B1 magnesia / PBEsol, Reuss's bound at 300 K, on the crystal relaxed again in that / bulk modulus 149 GPa [experiment: bulk modulus = 160 GPa (cubic)]
cadmium chromium selenide spinel / DFT (PBE) / bulk modulus 66 GPa [experiment: bulk modulus = 81 GPa (powder, 300 K, synchrotron XRD in helium)]
Re2P [Pnma] / PBE+D3 / bulk modulus 321 GPa [experiment: bulk modulus = 304 GPa (powder)]
terbium iron garnet (Tb3Fe5O12) [Ia-3d, no. 230] / r2SCAN meta-GGA / bulk modulus 167 GPa
lime (CaO) / optB88-vdW / bulk modulus 114 GPa [experiment: bulk modulus = 111.2 GPa (powder)]
sillenite Bi12TiO20 / r2SCAN+D4 / bulk modulus 65 GPa
Mn2SiO4 [Pnma] / vdW-DF2 / bulk modulus 109 GPa [experiment: bulk modulus = 129 GPa]
CaB3O3(OH)5·4H2O [P21/c] / r2SCANh / bulk modulus 30 GPa